Calculations on Al6SbAs5 (space group P31m) with HSE06@PBE yield a calculated smallest direct gap of 2.049 eV. Calculations on Ru (space group Fm-3m) with PBEsol yield a volume of 13 Å³ per atom. In experiments on Ru (P63/mmc), the volume is 13.57 Å³/atom (diffraction). Calculations on Sr2CuO4 (space group I4/mmm) with PBE yield a volume of 13 Å³ per atom. Calculations on the (010) facet of β-NaFeO2-type MgSiN2 (slab thickness = 16.2 Å) with PBE0@PBE yield a calculated smallest direct gap of 5.318 eV. As measured, MgSiN2 (Pna21) has a smallest direct gap of 6.35 eV (film, optical transmittance). Calculations on the (110) facet of TiO2(B) (slab thickness = 3.6 Å) with RPBE (remark: doubtful: it includes the strain energy of another functional's geometry) yield a surface energy of 0.3 J/m². When TiO2 (rutile, P42/mnm) is measured, the mean surface energy is 2.2 J/m² (surface enthalpy). Calculations on Te substituting for Br in Mg4AsBr3Cl2 (space group P31m) (1 in 9) with r2SCAN yield a calculated widest gap near the Fermi level of 1.781 eV and a calculated gap between filled and empty levels of 0.471 eV. With EAM (force field), we obtain for the (001) facet of fcc Co (slab thickness = 12.1 Å) a surface energy of 2.5 J/m². Measurements on Co (Fm-3m) find a mean surface energy of 2.282 J/m² (high temperature, near melting point). Calculations on a sheet of BAs (space group P63/mmc) (2 layers) with HSE06 yield an ionization energy of 5.2 eV.